Calculated properties

[r2SCAN] Ag2NbO6Ta in C2: mean atomic volume = 15.9 Å^3/atom
[PET-OMat-S (machine-learned potential)] Al4NiPt3 in R3, +3% uniaxial deformation along [11-20]: mean atomic volume = 14.4 Å^3/atom
[PBE+D3(BJ)] AlB7N8 in Imm2, at 4 GPa: mean atomic volume = 8.7 Å^3/atom
[PBE] bixbyite gallium sesquioxide: mean atomic volume = 10.4 Å^3/atom [experiment: Ga2O3 (C2/m): volume = 10.44 Å³/atom (273 K, diffraction)]
[rev-vdW-DF2] WSnSe4 in P-6m2: mean atomic volume = 23.1 Å^3/atom
[rev-vdW-DF2] SbI3 in P63, -3.6% uniaxial strain along [11-20]: mean atomic volume = 40.4 Å^3/atom [experiment: unstrained SbI3 (R-3): volume = 42.20 Å³/atom (diffraction)]
[GFN1-xTB (tight binding)] Al2AsGa2P3 in Cm, +1% uniaxial deformation along [001]: mean atomic volume = 22.1 Å^3/atom
[PET-OMat-S (machine-learned potential)] BaCaO8W2 in I-4, 5 GPa: mean atomic volume = 14.6 Å^3/atom
[PBEsol] MoN5Ti3Zr in R3m, (0001)-plane biaxial strain: -0.8%: mean atomic volume = 9.8 Å^3/atom
[PBE+D3(BJ)] MoNbS4 in P-6m2, 1.5 GPa: mean atomic volume = 17.5 Å^3/atom
[SevenNet-l3i5 (machine-learned potential)] ScNiO3 in P4mm, at 4.5 GPa: mean atomic volume = 10.5 Å^3/atom
[PBEsol] Nb2Se5 in I4/mmm, 2 GPa: mean atomic volume = 37.1 Å^3/atom